Compound & Space group & System & Theory & ΔHf [eV per atom] & experiment \\
\hline
hexagonal CdTe & - & - & r2SCAN+rVV10 & -0.5 & CdTe (F-43m): formation enthalpy -101 kJ/mol (metal solution calorimetry) \\
β-MoGe2 & I4/mmm, #139 & - & DFT (r2SCAN) & -0.1 & - \\
RhCa2H4 & I4/mmm, #139 & - & DFT (r2SCAN) & -0.7 & - \\
Lu3BO12C3 & R32, #155 & - & DFT (r2SCAN) & -2.6 & - \\
ZrSnB2O6 & R-3, #148 & - & DFT (r2SCAN) & -2.6 & - \\
Sc2MgO4 & Imma, #74 & - & DFT (r2SCAN) & -3.5 & - \\
Cu2YGe2 & I4/mmm, #139 & - & DFT (r2SCAN) & -0.6 & - \\
TiWB4 & P6/mmm & - & DFT (r2SCAN) & -0.6 & - \\
SrCaTi2O6 & Pmn21 & no spin & r2SCAN+rVV10 & -3.5 & - \\
NiSrSi & P4/nmm, #129 & - & r2SCAN+rVV10 & -0.5 & - \\
NH4In2I3 & Cmm2, #35 & - & r2SCAN+rVV10 & -0.5 & - \\
VSrO3F & Pnma, #62 & - & DFT (r2SCAN) & -3.2 & - \\
Tl2Pd3S2 & R-3m, #166 & - & r2SCAN+rVV10 & -0.4 & - \\
HgBaO2 & P2_12_12, #18 & - & r2SCAN+rVV10 & -1.8 & - \\
RuYSbO & P4/nmm, #129 & - & DFT (r2SCAN) & -1.8 & - \\
AlBeAgO3 & R3m, #160 & - & DFT (r2SCAN) & -2.4 & - \\
Lu2B2N & R-3m, #166 & - & DFT (r2SCAN) & -1.2 & - \\
alpha-Ti3SiC2 & - & - & DFT (r2SCAN) & -0.9 & - \\
AlCsH4 & I4_1/amd, #141 & - & r2SCAN+rVV10 & -0.3 & AlCsH4 (phase not stated): formation enthalpy -165 kJ/mol, or -0.285 eV/atom (298 K) \\
Sb2O3 & C2/m, #12 & - & r2SCAN+rVV10 & -1.4 & Sb2O3 (β, cubic, Fd-3m): formation enthalpy -721 kJ/mol, or -1.49 eV/atom \\
Na3PSe3S & R3m, #160 & - & r2SCAN+rVV10 & -0.9 & - \\
K2Ga2O7B2 & P321, #150 & - & r2SCAN+rVV10 & -2.4 & - \\
BiOAt & P4/nmm, #129 & - & r2SCAN+rVV10 & -1.0 & - \\
PtP2I2 & P2_1/c, #14 & - & r2SCAN+rVV10 & -0.4 & - \\